Simulation summary

## B$_{5}$N$_{3}$PAs (Imm2, orthorhombic)
mBEEF results
remark: doubtful
directional harmonic mean hole mass ⟨1/m$_{h}$*⟩⁻¹: 0.299 m₀

## Li$_{2}$BaGeSe$_{2}$S$_{2}$ (Fmm2, orthorhombic)
HSE06 results
theoretical lowest direct bandgap: 2.792 eV

## Fr$_{2}$LiTl$_{3}$Cl$_{6}$ (Amm2, orthorhombic)
r2SCAN+rVV10 results
volume per atom: 36 A^3/atom

## CsCl-type ruthenium monoaluminide, +1% biaxial strain parallel to (110), zero out-of-plane strain
HSE06 results
theoretical E$_{g}$: 0.0 eV
experiment: unstrained RuAl (Pm-3m): band gap 0 eV (metallic, no gap)